formula  space group  system  measured  theory  remark  result
WRh3  P63/mmc, no. 194  -  -  r²SCAN  -  electronic density of states near the Fermi level (within about 0.2 eV) 0.723 states/eV per atom
GaH3  Fd-3m, no. 227  -  -  r²SCAN  -  computed band-gap energy 0.73 eV
Cd2HgSeTe2  P3m1, no. 156  -  -  PET-OMat-S+D3(BJ) (machine-learned potential)  -  formation energy -0.29 eV atom⁻¹
CoTiO3  R-3  (0001) surface, 18.4 Å film  -  SevenNet-0 (machine-learned potential)  -  specific surface energy 0.61 J/m2
GeSi2C2Sn  P3m1  neutral Sn interstitial, 24-atom cell  -  PBEsol  -  largest atomic shift in the host crystal 2.109 angstrom
(110) zinc-blende AlAs surface  -  film thickness 10.0 Å  -  PBE  doubtful: it includes the strain energy of another functional's geometry  specific surface energy 0.76 J/m2
PbGe2  P-6m2, no. 187  -  -  PBE  -  electronic density of states near the Fermi level (within about 0.4 eV) 0.246 states/eV per atom
MgZn7O8  Pm  neutral O vacancy (site 4 of 8), 32-atom cell, from the pure elements  -  MACE-MPA-0 (machine-learned potential)  -  formation energy 4.40 eV
Ba2MgInGe2  Pmm2  Cd substituting for Mg, 1 in 4  -  PBE  -  electronic density of states near the Fermi level (within about 0.4 eV) 0.448 states/eV per atom
β-Mn2V2O7  C2/m  (110) surface, 15.3 Å film  bulk Mn2V2O7 (beta, monoclinic thortveitite-like, C2/m): band gap 1.75 eV (powder, UV-vis diffuse reflectance)  PBE+U  -  computed band-gap energy 1.30 eV
HfSSe  P63mc, no. 186  nanosheet, 2-layer slab  -  PBE+D3(BJ)  doubtful  E_vac − E_CBM 5.64 eV
NaNiSe2  C2/c, no. 15  -  -  PBE  doubtful: it includes the strain energy of another functional's geometry  formation energy -0.46 eV atom⁻¹